1. Mg1 O2 Zn1 (Pmc2₁), +1% uniaxial strain along [100]: HSE06 theoretical electronic band gap 3.84 eV [experiment: Mg0.5Zn0.5O (alloy): band gap 4.5 eV (film, metastable solid solution)]
2. SiO2 (I4/mmm): GLLB-SC theoretical electronic band gap 10.20 eV [experiment: SiO2 (phase not stated): band gap 9.0 eV (indirect)]
3. Au1 Se2 Tl1 (I4̄m2), -1% biaxial strain in the (001) plane: optB88-vdW theoretical electronic band gap 0.00 eV
4. Al2 Ga2 P1 Sb3 (Pm), +1.5% biaxial strain in the (001) plane: PBE0 theoretical electronic band gap 1.05 eV
5. Ge1 O4 Si1 (P2₁), on the lattice of SnSiO4: HSE06@PBE theoretical electronic band gap 5.69 eV
6. AlPO4 (P21), +3% biaxial strain in the (010) plane, other dimensions held: GGA-PBE theoretical electronic band gap 5.37 eV [experiment: unstrained AlPO4 (phase not stated): optical gap 8.1 eV]
7. H4 Mg1 O4 Zn1 (P2/m), +2.4% biaxial strain in the (100) plane, other dimensions held: HSE06@PBE theoretical electronic band gap 4.84 eV
8. Mo1 Si8 V2 W1 (Cmm2): LDA theoretical electronic band gap 0.00 eV
9. Mo1 S5 Se1 W2, nanosheet: GGA-PBE theoretical electronic band gap 1.74 eV
10. Au1 Br1 (I4₁/amd), at 4 GPa: r²SCAN theoretical electronic band gap 1.73 eV
11. Ge1 Si6 Sn1 (P1), P1 order with 67% unlike pairs: PBE0@PBE theoretical electronic band gap 1.53 eV
12. Nb1 O4 Si1 (P2): r²SCAN theoretical electronic band gap 0.00 eV
13. AgCuAs2S2 (Pmn21): LDA theoretical electronic band gap 0.00 eV
14. O3 Sn1 Zn1 (R3m): SCAN theoretical electronic band gap 0.36 eV [experiment: O3 Sn1 Zn1 (R-3): band gap 3.7 eV (powder, optical absorption)]
15. Ga2 O3 (C2/c), on the lattice of Ru2O3: r²SCAN theoretical electronic band gap 2.23 eV [experiment: unstrained Ga2 O3 (beta (monoclinic), C2/m): band gap 4.7 eV (XPS O 1s energy loss)]
16. S2 Se1 Te1 Ti2 (P3m1), on the lattice of Sn2S2TeSe: PBE+D3(BJ) theoretical electronic band gap 0.00 eV
17. PbCd5Se6 (P3m1), +1.2% biaxial strain in the (0001) plane: HSE06@PBE theoretical electronic band gap 1.28 eV
18. S1 Se1 W1 (R3m): PBE+D3(BJ) theoretical electronic band gap 0.84 eV [experiment: S1 Se1 W1 (R3m): optical gap 1.84 eV (film, 1 layer, photoluminescence band centre)]
19. Sb2 Se1 Te2, nanosheet, +1% uniaxial strain along a shortest lattice vector, other dimensions held: PW91 theoretical electronic band gap 0.80 eV
20. Pt4 S3 Se5 (P3m1), -2.4% biaxial strain in the (0001) plane: PBE+D3(BJ) theoretical electronic band gap 0.00 eV
21. In2 Se4 Zn1 (Fd3̄m): GGA-PBE theoretical electronic band gap 0.00 eV [experiment: In2 Se4 Zn1 (defect chalcopyrite, I-4): band gap 1.82 eV (298 K)]
22. Hf2 O6 Sn1 Sr1 (Amm2): GGA-PBE theoretical electronic band gap 3.45 eV
23. Mo1 W1 (Imma), started as C2/m: r²SCAN+SOC theoretical electronic band gap 0.00 eV
24. Ge1 Sc2 Te4 (Cccm): GGA-PBE theoretical electronic band gap 0.31 eV